W3Ti (space group Pm-3n) by HSEsol -> calculated energy gap 0.00 eV
LaZnSi (space group P-6m2, hexagonal), +1% biaxial strain parallel to (0001) by r2SCAN+rVV10 -> calculated energy gap 0.00 eV
InNbCu4 (space group F-43m, cubic) by r2SCAN-L -> calculated energy gap 0.00 eV
CuGa3P2S2 (space group P-4m2, tetragonal), keeping the CuIn3P2S2 lattice by r2SCAN+D3(BJ)-ATM (remark: doubtful: the gap is so narrow that the bands may be crossed or inverted) -> calculated energy gap 0.07 eV
MgZn2O3 (space group Pmn2_1, orthorhombic) by DFT-r2SCAN -> calculated energy gap 1.74 eV; vs observed: MgZn2O3 (alloy, P63mc): band gap = 3.99 eV (film, optical transmission)
Au2AgAl (space group P4/mmm), on the lattice of Au2AgZn by r2SCAN+D3(BJ) -> calculated energy gap 0.00 eV
L12 titanium trialuminide, +0.5% biaxial strain parallel to (001) by DFT-r2SCAN -> calculated energy gap 0.00 eV; vs observed: unstrained TiAl3 (phase not stated): band gap = 0 eV (metallic, no gap)
ordered CsCl0.2I0.8 (space group Immm, orthorhombic) by DFT-PBEsol -> calculated energy gap 3.91 eV
FrRbAg2Te2 (space group P-3m1, trigonal) by DFT-HSE06 -> calculated energy gap 1.20 eV
NaRhSe2 (space group R3m, rhombohedral), keeping the AgRhSe2 lattice by HSEsol -> calculated energy gap 1.64 eV
ZnAl2Se4 (space group I-4) by HSE06@PBE -> calculated energy gap 3.22 eV; vs observed: band gap = 3.52 eV (13 K, optical energy gap)
ordered In0.8Al0.2As0.6Sb0.4 (space group R3m, rhombohedral), +1.5% biaxial strain parallel to (0001) by DFT-HSE06 -> calculated energy gap 0.00 eV